Crystal	Symmetry	Case	Method	Mean atomic volume [Å3/atom]	lab value
Ca4Cr6MoO16	Fmm2, no. 42	-	PBE+U	17	-
Li2AsPS6	Cm	+2% biaxial strain in the (100) plane	PBE	23	-
ordered Ga0.25Al0.75As	Amm2, no. 38	+1.5% uniaxial strain along [100]	PBEsol	23	-
γ-indium monoselenide	R3m, no. 160	-	PBE+D3(BJ)	29	-
ordered Mg0.2Zn0.8O	I-4m2, no. 119	+2% biaxial strain in the (110) plane	PBEsol	12	-
zinc-blende gallium arsenide	F-43m, no. 216	-1.2% biaxial strain in the (110) plane	LDA	22	unstrained GaAs (F-43m): volume 22.59 Å³/atom (diffraction)
V3WC4	Pm-3m, no. 221	-	PET-MAD-S 1.6 (machine-learned potential)	9	-
2H-tungsten diselenide	-	-0.8% biaxial strain in the (0001) plane	PBE+D3(BJ)	20	unstrained WSe2 (P63/mmc): volume 20.26 Å³/atom (diffraction)